{"formula": "Fe1 Na1 O5 P1", "sg": "P-1, no. 2", "xc": "r2SCAN+U", "magnetic moment per atom [μ_B/atom]": 0.00}
{"formula": "Ag1 Ho1 Se2", "sg": "I4_1md, no. 109", "measured": "density 7.42 g/cm³ (tetragonal, AgYbS2 type, X-ray)", "xc": "DFT-r2SCAN", "crystallographic density D_x [g/cm³]": 7.32, "energy above the convex hull of competing phases [meV atom⁻¹]": 35}
{"formula": "OsSn2", "sg": "Fm-3m", "xc": "DFT-PBE", "crystallographic density D_x [g/cm³]": 10.70, "energy above the convex hull of competing phases [meV atom⁻¹]": 236, "cohesive energy (E_coh) [eV atom⁻¹]": 4.68, "density of states at the Fermi energy [per eV per atom]": 0.92}
{"formula": "Cl4 Pd1 Rb2", "sg": "I4/mmm, no. 139", "xc": "r2SCAN+rVV10", "V/N [Å^3/atom]": 27.8}
{"formula": "B1 Na2 O3 Rb1", "sg": "Pmmn, no. 59", "measured": "volume 13.81 Å³/atom (diffraction)", "xc": "the RPA on the volume (on PBEsol's orbitals)", "RPA equilibrium volume [Å^3/atom]": 13.70}
{"formula": "K6 La1 Sb3", "sg": "C2/m, no. 12", "xc": "DFT-HSE06", "computed bandgap energy [eV]": 1.46}
{"formula": "Al2 Eu1 Pt2", "sg": "I4/mmm, no. 139", "xc": "DFT-r2SCAN", "computed bandgap energy [eV]": 0.00}
{"formula": "Ba1 Li1 Lu1 S3", "sg": "Cmcm, no. 63", "xc": "DFT-r2SCAN", "formation energy per atom [eV atom⁻¹]": -2.23}
{"formula": "CaPd3As2", "sg": "P6/mmm", "xc": "r2SCAN+rVV10", "formation energy per atom [eV atom⁻¹]": -0.60}
{"formula": "TlYF6", "sg": "Amm2", "xc": "DFT-HSE06", "computed minimum direct band gap [eV]": 4.49, "crystallographic density D_x [g/cm³]": 7.05}
{"formula": "CoFe3Sc2O8", "sg": "Imm2", "xc": "r2SCAN+U", "bipolar splitting [eV]": 1.35}
{"formula": "chalcopyrite CuAlS2", "xc": "DFT-r2SCAN", "magnetic moment per atom [μ_B/atom]": 0.00}